Simulation summary

Calculations on calcium ferrite-type CaAl2O4 [Pnma] (at 12 GPa) with CHGNet 0.3.0 (machine-learned potential) yield an average volume per atom of 9.1 Å³/atom. Measurements on CaAl2O4 (P21/c) at ambient pressure find a volume of 12.76 Å³/atom (diffraction). Calculations on Ge3Si2C [#156] (+2% biaxial strain in the (10-10) plane) with PBEsol yield an average volume per atom of 18.6 Å³/atom. With PBEsol, we obtain for strontium nitride fluoride [#227] an average volume per atom of 18.5 Å³/atom. With r2SCAN, we obtain for cubic perovskite BaMoO3 [Pm-3m] an average volume per atom of 13.2 Å³/atom. With r2SCAN, we obtain for Na2SnBrI3 [#107] (at 6 GPa) an average volume per atom of 33.6 Å³/atom. With PET-OMAD-S (machine-learned potential), we obtain for Pd2Te3 [R-3] an average volume per atom of 23.5 Å³/atom. Calculations on Fe7Co2Al3 [#71] (Immm order with 67% unlike pairs) with EAM (force field) yield an average volume per atom of 12.4 Å³/atom. With r2SCAN, we obtain for lapieite (CuNiSbS3) (-0.5% biaxial strain in the (001) plane) an average volume per atom of 18.6 Å³/atom. With HSE12, we obtain for LaOs2Zn2C [#123] an average volume per atom of 15.9 Å³/atom. Calculations on LiSeAsS [#8] with PET-OMat-S (machine-learned potential) yield an average volume per atom of 21.0 Å³/atom. Calculations on PdCu6Ge [#187] with r2SCAN yield an average volume per atom of 12.4 Å³/atom. With N12, we obtain for Zr3SnN [Cmcm] an average volume per atom of 17.8 Å³/atom. Calculations on MnFe5Pt2 [I4/mmm] with PET-OMat-S (machine-learned potential) yield an average volume per atom of 13.0 Å³/atom. Calculations on CuZrP2 [#129] (at 1.5 GPa) with mBEEF yield an average volume per atom of 14.7 Å³/atom. With MACE-MPA-0+D3(BJ) (machine-learned potential), we obtain for ordered In0.75Ga0.25P0.25As0.75 [#156] (+1.5% biaxial strain in the (0001) plane) an average volume per atom of 27.2 Å³/atom. Calculations on Ge6SnSSe6 [R3m] with r2SCAN+rVV10 yield an average volume per atom of 23.2 Å³/atom. Calculations on SrMnCl4 [#10] with rev-vdW-DF2 yield an average volume per atom of 26.7 Å³/atom. With PBEsol, we obtain for BaMg2Si2O7 [#15] (+2% uniaxial strain along [100]) an average volume per atom of 13.2 Å³/atom. When unstrained BaMg2Si2O7 (C2/c) is measured, the volume is 13.19 Å³/atom (diffraction). Calculations on ZnAl2SnN4 [#6] with PBEsol yield an average volume per atom of 11.9 Å³/atom. With rVV10, we obtain for InSn3 [#122] an average volume per atom of 29.4 Å³/atom. With HSE06, we obtain for KMoBr6 [#166] (remark: doubtful: it relaxed to a cell whose proportions differ from the given one's by over 8%) an average volume per atom of 37.4 Å³/atom. Calculations on CsTaBr6 [C2/m] with PBEsol yield an average volume per atom of 37.2 Å³/atom. Calculations on ordered Mg0.25Cd0.75S [#160] with HSE06 yield an average volume per atom of 24.8 Å³/atom. With rVV10, we obtain for C2Br3N [#14] (at 1.5 GPa) an average volume per atom of 22.5 Å³/atom. Calculations on Sr2CoGe [#160] (-2% uniaxial strain along [0001]) with PBEsol+SOC yield an average volume per atom of 29.3 Å³/atom. With HSE06, we obtain for Rh [Fm-3m] (-1% biaxial strain in the (110) plane) an average volume per atom of 13.3 Å³/atom. Experiment gives unstrained Rh (Fm-3m) a volume of 13.75 Å³/atom (diffraction). Calculations on S [P21/c] (-1.2% uniaxial strain along [001]) with HSE06+D3 yield an average volume per atom of 27.8 Å³/atom. As measured, unstrained S (Fddd) has a volume of 26.15 Å³/atom (293 K, diffraction). Calculations on ordered SnZnSe0.5Te1.5 [#156] with rev-vdW-DF2 yield an average volume per atom of 35.3 Å³/atom. Calculations on Ti2Br5I [Amm2] with LDA yield an average volume per atom of 27.1 Å³/atom. Calculations on TlSeS [#14] (at 1.5 GPa) with rev-vdW-DF2 yield an average volume per atom of 26.2 Å³/atom. Calculations on ordered Al0.25Ga0.75As0.25Sb0.75 [#156] (+2% biaxial strain in the (0001) plane) with PBEsol yield an average volume per atom of 28.1 Å³/atom. Calculations on ordered Mg4Ag3Al0.5In0.5 [#139] with r2SCAN yield an average volume per atom of 18.8 Å³/atom.